Calculated properties

Compound	Space group	measured	Theory	Remark	Formation energy [eV atom⁻¹]
hexagonal HfC (hafnium carbide)	#186	HfC (NaCl type, Fm-3m): formation enthalpy -219 kJ/mol	PET-OMAD-S (machine-learned potential)	-	-0.28
orthorhombic SnO (tin monoxide)	#31	SnO (P4/nmm): formation enthalpy -286 kJ/mol (298 K)	SevenNet-0 (machine-learned potential)	doubtful: it includes the strain energy of another functional's geometry	-1.24
cubic Mn3RhN	#221	-	DFT (PBE)	doubtful: it includes the strain energy of another functional's geometry	-0.12
LaFeO3	R3m	LaFeO3 (Pnma): formation enthalpy -1351 kJ/mol (compiled experimental thermochemistry)	DFT (PBE)	-	-2.36
hexagonal AlWCo6	#187	-	DFT (PBE)	-	-0.10
tetragonal PtPdSi	#119	-	DFT (LDA)	doubtful: it includes the strain energy of another functional's geometry	-0.67
hexagonal WRh3	#194	-	SevenNet-0 (machine-learned potential)	-	-0.33
Heusler MnRh2Sn	Fm-3m	-	revPBE	doubtful: it includes the strain energy of another functional's geometry	-0.44
orthorhombic TiNb2N3	#71	-	DFT (r2SCAN)	-	-1.41
rhombohedral Eu2Co12Ni3Cd2	#166	-	PBE+U	-	0.13
cubic Mg3Sb2P4	#215	-	DFT (r2SCAN)	-	-0.15
trigonal ScCu2AlO4	#164	-	DFT (LDA)	-	-2.45